Ba2ZrRuO6 (space group Cmmm), on the lattice of Ba2TiRuO6
functional: r2SCAN meta-GGA
remark: doubtful
net spin moment: 0.20 μB/atom

MnP-type iron arsenide (space group No. 62), P = 20 GPa
functional: r2SCAN meta-GGA
net spin moment: 0.00 μB/atom

MnPtAgAl (space group No. 216)
functional: DFT (PBE)
net spin moment: 0.99 μB/atom

Li2FeO3 (space group No. 12), +2% isotropic strain within the (001) plane
functional: LDA+U
net spin moment: 0.67 μB/atom

CeAlSn (space group No. 109)
functional: vdW-DF-cx
net spin moment: 0.34 μB/atom

Sr2ZrRuO6 (space group No. 123), ε_[001] = -1%, uniaxial
functional: DFT (PBEsol)
remark: doubtful
net spin moment: 0.04 μB/atom

ThFe2 (space group No. 227)
functional: DFT (PBEsol)
net spin moment: 0.96 μB/atom

NaCrSe2 (space group No. 166)
functional: mBJ
net spin moment: 0.75 μB/atom
observed: saturation moment per atom = 0.75 μB (single crystal, in a saturating field, 2 K, SQUID magnetometry)

Fe2CoNi (space group No. 119), ε_[110] = -2.4%, uniaxial
functional: DFT (PBEsol)
net spin moment: 1.80 μB/atom

LiMnTiO4 (space group C2/c)
functional: PBE+U
net spin moment: 0.00 μB/atom

Mn2SbBr (space group No. 160)
functional: DFT (PBEsol)
net spin moment: 0.01 μB/atom

RuNiCu2 (space group No. 8)
functional: DFT (PBE)
net spin moment: 0.14 μB/atom

ordered Ru2Ge0.5Si0.5 (space group No. 187)
functional: r2SCAN meta-GGA
net spin moment: 0.41 μB/atom

LiMnGeO4 (space group No. 11)
functional: r2SCAN meta-GGA
net spin moment: 0.00 μB/atom

RuRhCo6 (space group No. 25), under +5.4% shear between [010] and [001]
functional: DFT (PBEsol)
net spin moment: 1.10 μB/atom

Fe3SSe2 (space group No. 129), +0.8% isotropic strain within the (001) plane
functional: DFT-LDA
net spin moment: 0.00 μB/atom